| Formula | Space group | System | Theory | Remark | Result | experiment |
|---|---|---|---|---|---|---|
| monoclinic intermetallic PdAu₂Sn₂ | C2/c, monoclinic | neutral antisite Sn on the Pd sublattice, 30-atom cell | HSE06 | - | density of states within about 0.4 eV of the Fermi level 0.301 states/eV per atom | - |
| orthorhombic magnesium vanadium oxide MgV₂O₄ | Imma, orthorhombic | - | r2SCAN+D3(BJ) | - | density of states within about 0.4 eV of the Fermi level 0.340 states/eV per atom; spin polarisation near the Fermi level 99.99 %; largest spin moment on one atom 1.817 μB | MgV2O4 (tetragonally distorted spinel, I-4m2): ordered moment 0.47 μB (for V, neutron diffraction) |
| tetragonal Hf₂MnFeIr₂Al₂ | P4̄m2, tetragonal | Zn-for-Mn substitution, 1 in 4 | r2SCAN | - | density of states within about 0.4 eV of the Fermi level 0.474 states/eV per atom; spin polarisation near the Fermi level 14.89 %; net spin moment of the cell 14.81 μB; largest spin moment on one atom 3.957 μB | - |
| orthorhombic cobalt nickel silicide CoNi₃Si₈ | Cmmm, orthorhombic | neutral native Si interstitial, 24-atom cell | r2SCAN | - | density of states within about 0.4 eV of the Fermi level 0.268 states/eV per atom | - |
| orthorhombic scandium arsenide Sc₃As₂ | Pnma, orthorhombic | Sn-for-As substitution (7-fold site), 1 in 16 | rMS-RPBEl | - | density of states within about 0.4 eV of the Fermi level 0.741 states/eV per atom | - |
| rhombohedral intermetallic AmBi | R3̄m, rhombohedral | - | LDA | - | density of states within about 0.4 eV of the Fermi level 2.266 states/eV per atom; largest spin moment on one atom 6.252 μB | - |
| hexagonal zirconium tantalum aluminum carbide ZrTa₂AlC₂ | P6₃/mmc, hexagonal | neutral H in an interstitial position, 48-atom cell | PBEsol | doubtful: the average over energy may be far from the value at the Fermi level itself, and can even change the other way | density of states within about 0.4 eV of the Fermi level 0.279 states/eV per atom | - |
| tetragonal lanthanum palladium manganese germanide LaPdMnGe₂ | I4̄m2, tetragonal | neutral Mn-site vacancy, 25-atom cell | PBEsol | - | density of states within about 0.4 eV of the Fermi level 0.579 states/eV per atom; spin polarisation near the Fermi level 8.91 %; net spin moment of the cell 14.04 μB; largest spin moment on one atom 3.305 μB | - |
| monoclinic Ti₃SiGe₅ | C2, monoclinic | - | HISS | - | density of states within about 0.4 eV of the Fermi level 0.310 states/eV per atom; energy of mixing from TiSi2 and TiGe2 in the P6222 structure 11.16 meV/atom | - |
| Zr8CN7 | P4/mmm | neutral N vacancy (site 1 of 4), 32-atom cell | HSEsol | - | density of states within about 0.4 eV of the Fermi level 0.288 states/eV per atom | - |
| tetragonal barium silver copper antimonide BaAgCuSb₂ | P4/nmm, tetragonal | neutral Sb-site vacancy (5-fold site), 30-atom cell | r2SCAN+SOC | - | density of states within about 0.4 eV of the Fermi level 0.333 states/eV per atom | - |
| monoclinic strontium magnesium gold germanide SrMgAu₂Ge₂ | C2/m, monoclinic | - | PBEsol | doubtful | density of states within about 0.4 eV of the Fermi level 0.370 states/eV per atom | - |